Simulation summary

1. Sb3AlN3P (P3m1, #156): PBE0 theoretical minimum vertical band gap 1.140 eV
2. RhCd2 (P4/mmm, #123): DFT (r2SCAN) formation enthalpy -0.19 eV per atom
3. BaCuSiGe2 (I4mm): DFT-PBEsol B0 76 GPa
4. c-Zr3N4 (I-43d, #220): DD-RSH-CAM theoretical E_gap 1.54 eV [measured: band gap 1.6 eV (cubic Th3P4 type, direct; spectroscopy combined with theory, soft X-ray spectroscopy)]
5. GdCuMnGe2 (I-4m2, #119), biaxial ε∥ = -3.6%, (100) plane: hybrid DFT (HSE06) theoretical E_gap 0.00 eV
6. In2GaAlSb4 (Pm, #6): DFT (r2SCAN) atomic volume 32.1 Å³ per atom
7. Mg3STe2 (Imm2, #44): B1WC theoretical E_gap 2.85 eV
8. CO2 (R-3c), at 3 GPa: rVV10 atomic volume 11.8 Å³ per atom [measured: CO2 (Pa-3) at ambient pressure: volume 14.82 Å³/atom (150 K, diffraction)]
9. Cs2Li4BiSb (Pmm2): DFT (r2SCAN) (remark: without LO-TO splitting) highest optical phonon frequency at Γ 390 cm-1
10. B1 CdO: r2SCAN+rVV10 atomic volume 13.0 Å³ per atom [measured: volume 12.95 Å³/atom (diffraction)]
11. Sc5TiW2Zn4 (I4mm, #107): DFT-PBEsol atomic volume 17.6 Å³ per atom
12. Sn3AsO4F3 (R3), on the lattice of Sn3PO4F3: DFT-PBEsol static k value 19.5